First-principles data

LiBSiO₄ in #82 by r2SCAN → ΔHf -2.81 eV per atom
Ti₂SiN in #166 by LDA → DOS within ~0.2 eV of EF 0.660 states/eV per atom, average Fermi velocity 4.046 10⁵ m/s
PdGe in #194 by RPBE (remark: doubtful: it relaxed to a cell whose proportions differ from the given one's by over 8%) → volume 17.8 Å³ per atom [expt.: PdGe (Pnma): volume 15.75 Å³/atom (diffraction)]
Ta₂AsP in #44, (001) biaxial strain, ε = -1.5% by PET-MAD-S 1.6 (machine-learned potential) → volume 16.2 Å³ per atom
Ca₃MgF₈ in #65, (010) biaxial strain, ε = -3% by PBEsol → calculated bandgap 6.65 eV
TiWRu₃Ni₃ in #25 by PBEsol → DOS within ~0.2 eV of EF 0.965 states/eV per atom
VWN₂ in #25 by SevenNet-l3i5 (machine-learned potential) → ΔHf -0.64 eV per atom
Na₂BiNbO₆ in #146 by PBEsol → calculated direct band gap 1.571 eV